Simulation summary

PBE+D3(BJ) run on RbNaHI (P4mm, no. 99), +2% strain applied along the [001] axis finished: calculated band gap E_g = 3.44 eV
LDA run on anatase titanium dioxide (I4₁/amd, no. 141) finished: calculated band gap E_g = 1.99 eV; vs measured: band gap = 3.2 eV (anatase, bulk value)
HSE06@PBE run on silver sulfide (Cmcm, no. 63), -1.6% biaxial strain parallel to (001) finished: calculated band gap E_g = 2.23 eV; vs measured: unstrained Ag2S (P21/c): band gap = 0.9 eV (300 K)
HSE06 run on alpha-cesium chloride finished: calculated band gap E_g = 6.33 eV; vs measured: band gap = 8.3 eV
GW (G0W0 from PBE) run on CaYGaO₄ (I4mm, no. 107) finished: calculated band gap E_g = 5.50 eV
HSE06@PBE run on AgLaW2Se8 (I-4) (remark: doubtful: the step to a band edge, which was taken from another method's bands, may not hold here) finished: calculated band gap E_g = 0.75 eV
HSE06@PBE run on InAlO₃ (R32, no. 155) finished: calculated band gap E_g = 4.23 eV
HSE06@PBE run on In2PAs (P3m1), -1% uniaxial strain along [0001] finished: calculated band gap E_g = 0.85 eV
LDA run on Ag₂SnBr₆ (Fm-3m, no. 225) finished: calculated band gap E_g = 0.44 eV
HSEsol run on AgCrZrTe₄ (P2/m, no. 10) finished: calculated band gap E_g = 0.00 eV
HSE06 run on ordered In₀.₅Ga₀.₅Sb (P3m1, no. 156) finished: calculated band gap E_g = 0.00 eV; vs measured: In0.5Ga0.5Sb (alloy, F-43m): band gap = 0.34 eV
r²SCAN run on TiSiC₂ (P6₃mc, no. 186), at a pressure of 8 GPa finished: calculated band gap E_g = 1.25 eV
PBE run on MnPtPdNi (Pmmm, no. 47), in the MnCoPdNi lattice finished: calculated band gap E_g = 0.00 eV
LDA run on indium fluoride (P-3m1, no. 164), at a pressure of 12 GPa finished: calculated band gap E_g = 3.53 eV; vs measured: InF3 (R-3c) at ambient pressure: band gap = 8.2 eV
PBE0@PBE run on sodium tantalate (R-3, no. 148) finished: calculated band gap E_g = 7.22 eV; vs measured: NaTaO3 (orthorhombic, Pnma): band gap = 4.1 eV (direct)
HSE06@PBE run on KLiNb₂O₆ (R3, no. 146) finished: calculated band gap E_g = 5.98 eV
r2SCAN+SOC run on HfO2 (P42/nmc) finished: calculated band gap E_g = 5.28 eV; vs measured: HfO2 (phase not stated): band gap = 5.8 eV
HSE06@PBE run on Ba₂PCl (R-3m, no. 166), +3% strain applied along the [1-100] axis finished: calculated band gap E_g = 1.65 eV
PBE run on ordered Ta₀.₅Nb₀.₅C (P-6m2, no. 187), +1.6% biaxial strain parallel to (0001) finished: calculated band gap E_g = 0.00 eV
LDA run on IrPt₃Si₄ (Pm, no. 6), +1.2% biaxial strain parallel to (010) finished: calculated band gap E_g = 0.00 eV
GW (G0W0 from PBE) run on cubic Li3Bi (Fm-3m), -1.2% biaxial strain in the (001) plane finished: calculated band gap E_g = 0.89 eV; vs measured: unstrained Li3Bi (Fm-3m): band gap = 0.7 eV (thermal gap)
PBE0@PBE run on Pb₄Nb₂O₉ (P-3m1, no. 164), at a pressure of 2 GPa finished: calculated band gap E_g = 4.00 eV
HSE06 run on lanthanum scandate (P3m1, no. 156) (remark: doubtful: the step to a band edge, which was taken from another method's bands, may not hold here) finished: calculated band gap E_g = 5.12 eV; vs measured: LaScO3 (Pnma): band gap = 6.0 eV (onset of optical conductivity)
LDA run on hexagonal BaTiS3 (P63/mmc), +1% uniaxial strain along [1-100] finished: calculated band gap E_g = 0.00 eV; vs measured: unstrained BaTiS3 (P63/mmc): band gap = 0.35 eV (lowest absorption edge in polarised infrared transmission)